Computed values

When VBiBa<sub>2</sub>O<sub>6</sub> in Cmc2<sub>1</sub> is calculated with HSE06, the calculated least direct gap is 4.03 eV.
When CrPdCl<sub>6</sub> in R3 is calculated with r²SCAN+U, the calculated least direct gap is 0.70 eV.
When C<sub>3</sub>H<sub>3</sub>S<sub>2</sub>I in Fmm2 is calculated with r²SCAN+D4, the calculated least direct gap is 1.36 eV.
We ran HSE06 on BiMgCs in P4/nmm and found that its calculated least direct gap is 1.23 eV.
We ran r²SCAN+U on TiFe<sub>2</sub>Ni<sub>3</sub>O<sub>8</sub> in P4<sub>3</sub>32 and found that its calculated least direct gap is 2.03 eV.
When NbSr<sub>3</sub>N<sub>3</sub> in Cmcm is calculated with HSE06, the calculated least direct gap is 1.69 eV.
Measurements on Ag2BaGeSe4 (I222) find a band gap of 1.57 eV (298 K, diffuse reflectance). We ran HSE06 on Ag<sub>2</sub>BaGeSe<sub>4</sub> in I222 and found that its calculated least direct gap is 1.01 eV.
We ran r²SCAN+U on Mo<sub>3</sub>CoK<sub>2</sub>O<sub>11</sub> in C2/c and found that its calculated least direct gap is 1.68 eV.
When MgLi<sub>2</sub>SiO<sub>4</sub> in I-4 is calculated with PBEsol, the calculated least direct gap is 5.36 eV.
We ran r2SCAN on TlZnK<sub>4</sub>P<sub>3</sub> in P-6 and found that its calculated least direct gap is 0.84 eV.
We ran HSE06 on La<sub>2</sub>NaCsO<sub>4</sub> in Pm and found that its calculated least direct gap is 4.29 eV.
When Ag2Cr3(P2S6)S4 in C2 is calculated with r²SCAN+rVV10, the calculated least direct gap is 0.63 eV.
When Fe<sub>2</sub>Ac<sub>2</sub>O<sub>3</sub>Se<sub>2</sub> in I4/mmm is calculated with HSE06, the calculated least direct gap is 2.89 eV.
We ran HSE06 on SiBr<sub>2</sub>F<sub>2</sub> in Fdd2 and found that its calculated least direct gap is 6.27 eV.
We ran HSE06 on MoZnN<sub>2</sub> in R3m and found that its calculated least direct gap is 1.29 eV.
When Ag<sub>3</sub>K<sub>5</sub>O<sub>4</sub> in Fmm2 is calculated with HSE06, the calculated least direct gap is 2.98 eV.
We ran r²SCAN+rVV10 on GaCuBr<sub>4</sub> in P-42c and found that its calculated least direct gap is 2.05 eV.
When AlTlTe<sub>2</sub> in C2/m is calculated with HSE06, the calculated least direct gap is 1.91 eV.
When BiLi<sub>3</sub> in P3m1 is calculated with HSE06, the calculated least direct gap is 0.94 eV.
When Ca(SH)2 in P-3m1 is calculated with HSE06, the calculated least direct gap is 5.00 eV.
When K3OI in Pm-3m is calculated with PBE, the calculated least direct gap is 1.03 eV.
We ran HSE06 on Si<sub>4</sub>BC<sub>4</sub>S in P3m1 and found that its calculated least direct gap is 3.94 eV.
When NpNa<sub>5</sub>O<sub>6</sub> in C2/m is calculated with HSE06, the calculated least direct gap is 3.26 eV.
We ran r2SCAN on SrB<sub>8</sub>O<sub>7</sub>N<sub>4</sub> in P1 and found that its calculated least direct gap is 4.79 eV.